Calculated properties

## RuCoCu, (10-10) film, about 9 Å thick, with nickel in place of the outermost copper
HISS results
remark: doubtful
E_vac − E_F: 4.3 eV

## triclinic Si₂Te₂I [P-1, no. 2], P on the Si site (next to 1 Si and 3 Te), sublattice concentration 1/12
DFT (LDA) results
remark: doubtful: it includes the strain energy of another functional's geometry
substitution energy E_sub: 1.1 eV

## orthorhombic MgVO₃ [Cmcm, no. 63]
DFT (r2SCAN) results
largest single-site spin moment (m_max): 0.789 μ_B

## cubic MgIn₇ [Fm-3m, no. 225], neutral native Mg interstitial, magnesium-rich, 32 atoms/cell
hybrid DFT (HSE06) results
remark: doubtful: it includes the strain energy of another functional's geometry
energy of formation: 0.9 eV

## orthorhombic Mo₂S₃Se [Pmc2₁, no. 26], sheet, thickness 1 layer
rVV10 results
remark: doubtful
EA: 4.6 eV

## monoclinic VP₄ (vanadium tetraphosphide) [C2/c, no. 15], (001) surface, d_slab = 5.4 Å
r2SCAN+rVV10 results
average DOS within approximately ±0.2 eV of the Fermi level: 0.396 states/eV per atom

## rock-salt strontium monoxide [Fm-3m, no. 225], Hf on the Sr site, sublattice concentration 1/16
DFT (r2SCAN) results
remark: doubtful
net spin magnetic moment per cell: 0.430 μ_B
largest single-site spin moment (m_max): 0.020 μ_B

## trigonal Li₂PdI₆ [P-31m, no. 162], sheet, 2 monolayers
HSE06+D3 results
computed E_g (direct): 1.591 eV

## orthorhombic MoIr₂ [Cmcm, no. 63]
DFT (PBEsol) results
volume per atom: 14 Å³/atom

## V6RhCu [Pm-3], Pt substituting for Rh, 1 in 4
DFT (r2SCAN) results
substitution energy E_sub: -0.5 eV

## tetragonal W₈Mo (110) surface [I4/mmm, no. 139], d_slab = 13.4 Å
DFT (PBEsol) results
E_vac − E_F: 4.9 eV

## Mo2Ga2C [P63/mmc]
HSEsol results
c33: 420.4 GPa
c44: 97.62 GPa
Hill-averaged Poisson ratio: 0.258

## cubic Ti₇VMo₄Co₄ [Fd-3m, no. 227], dopants far apart
DFT (LDA) results
average DOS within approximately ±0.4 eV of the Fermi level: 0.872 states/eV per atom

## cubic MnFeAl₂ (110) surface [Fm-3m, no. 225], d_slab = 6.1 Å
DFT (PBEsol) results
specific surface energy: 2.1 J/m2

## triclinic LiInI₄O₁₂ [P-1, no. 2]
GW (G0W0 from r2SCAN) results
computed E_g (direct): 5.293 eV
measured: band gap = 4.27 eV (optical diffuse reflectance)

## In4GaAs4Sb [Imm2], (100) surface, 8.6 Å film
hybrid DFT (HSE06) results
computed band gap: 1.2 eV